Within PET-OMAD-S (machine-learned potential), MgAg6Zn (space group P4/mmm) is found to have a formation energy from the elements of -0.10 eV/atom.
Experiment gives SnO (P4/nmm) a bulk modulus of 35 GPa (powder, energy-dispersive X-ray diffraction under pressure). Within optB88-vdW, romarchite (tin monoxide) is found to have a bulk modulus K of 36 GPa.
Within HSE06@PBE, monoclinic ordered W0.25Mo0.75O3 (space group Pm) (ε_biax = -1.5% in the (001) plane) is found to have a calculated direct gap Eg,dir of 3.580 eV.
rhombohedral Li6CuVF12 (space group R-3) was studied in PBE+U, where its magnetization M equals 0.00 μB/atom.
Within PBE+D3(BJ), AlPS2Te2 (space group C2) (-1.5% biaxial strain in the (001) plane) is found to have an ε⊥ (normal to the (001) plane) of 1.589 %.
SrAg2Hg (space group Cmcm) (+3.6% uniaxial strain along [001]) was studied in PBE, where its volume equals 25.6 Å^3/atom.
NaLiS2 (space group P63/mmc) (-0.8% uniaxial strain along [1-100]) was studied in PBE0@PBE, where its calculated VBM–CBM gap equals 2.67 eV.
Within r2SCAN, trigonal ordered Cd0.875Zn0.125Se (space group P3m1) ([11-20], [0001] shear strain component = +1.2%) is found to have an electron effective mass of 0.10 m0.
Measurements on TaVO5 (Pnma) find a volume of 16.19 Å³/atom (diffraction). monoclinic TaVO5 (space group Pm) was studied in r2SCAN, where its volume equals 12.4 Å^3/atom.
A sheet of ordered W0.5Mo0.5S2 was studied in r2SCAN, where its lowest ω_opt(Γ) (< 0 if imaginary) equals 146.1 cm^-1.
monoclinic ordered Y3In0.5Ga0.5N4 (space group C2/m) was studied in LDA, where its volume equals 13.2 Å^3/atom.
Ag11CuSn4 (space group Fmm2) (-3% biaxial strain in the (010) plane) was studied in PBE, where its volume equals 18.7 Å^3/atom.
Within PBEsol, cubic MgAg6Cl8 (space group Fm-3m) is found to have a volume of 21.3 Å^3/atom.
Na2MnCoAs2 (space group P-4m2) (+0.8% biaxial strain in the (110) plane) was studied in MACE-MPA-0 (machine-learned potential), where its volume equals 18.8 Å^3/atom.
Within vdW-DF, palmierite-type strontium orthovanadate (+2.4% strain along the [0001] axis, no transverse cell relaxation) is found to have a hole effective mass mh* harmonically averaged over directions of 2.259 m0, an E(ε) − E(0) of 4.407 meV/atom and a uniaxial tensile stress (negative in compression) of 3.775 GPa.
Within GFN1-xTB (tight binding), monoclinic InGaAlP3 (space group Cm) (71% unlike-species pairs, Cm ordering) is found to have a volume of 23.1 Å^3/atom.